DFT results

crystal & space group & case & functional & volume [Å³ per atom] & measured \\
\hline
cubic CaHfFe4 & #216 & - & MACE-MPA-0 (machine-learned potential) & 15 & - \\
VTiCN & R3m & +2.4% uniaxial strain along [0001] & PBEsol & 9 & - \\
TiNbCN & P4/mmm & - & PBE & 10 & - \\
CdMgZn2Te4 & Pmm2 & +1.5% uniaxial strain along [010] & MACE-MPA-0 (machine-learned potential) & 33 & - \\
trigonal LaScAl2O6 & #164 & - & PET-OMAD-S (machine-learned potential) & 12 & - \\
BiSb5Te6 & P3m1 & +2.4% biaxial strain in the (0001) plane & PBE+D3(BJ) & 32 & - \\
orthorhombic Sr2RuO2S2 & #44 & uniaxially strained by +0.5% along [001] & PBE & 19 & - \\
ScB7N8 & Cmm2 & - & PBE+D3(BJ) & 9 & - \\
trigonal ordered Cd0.25Zn0.75Se0.25Te0.75 & #156 & at 3 GPa & PBEsol & 26 & - \\
orthorhombic SnAl2 & #71 & at 1 GPa & PBE & 20 & - \\
tetragonal RbCdSb & #129 & (001) plane strained biaxially by +2.4% & rSCAN & 36 & - \\
TaWS2Se2 & P-6m2 & - & PBE+D3(BJ) & 19 & - \\
tetragonal HO & #92 & - & LDA & 6 & volume = 8.24 Å³/atom (diffraction) \\
tetragonal SrAl2PbO6 & #123 & - & PET-OMAD-S (machine-learned potential) & 11 & - \\
rhombohedral Li2NbBiO6 & #146 & - & PBE & 12 & - \\
In3GaO6 & R32 & - & PBEsol & 12 & - \\
GaAlSb2 & R3m & at 3 GPa & PBEsol & 28 & - \\
monoclinic Al3PAs2 & #8 & - & PET-OMAD-S (machine-learned potential) & 22 & - \\
ilmenite-type LiTaO3 & - & - & MACE-MPA-0 (machine-learned potential) & 12 & LiTaO3 (R3c): volume = 10.56 Å³/atom (diffraction) \\
Sr3HfZrO7 & I4mm & - & SevenNet-l3i5 (machine-learned potential) & 15 & - \\
tetragonal GeGa2Se2Te2 & #119 & - & PET-OMat-S (machine-learned potential) & 26 & - \\
trigonal ordered Cd0.375Zn0.625S & #156 & uniaxially strained by +2% along [1-100] & r2SCAN & 22 & - \\
InGa2N3 & Cm & +2% biaxial strain in the (100) plane & GFN1-xTB (tight binding) & 15 & - \\
tetragonal YAlN2 & #141 & - & MACE-MPA-0+D3(BJ) (machine-learned potential) & 12 & - \\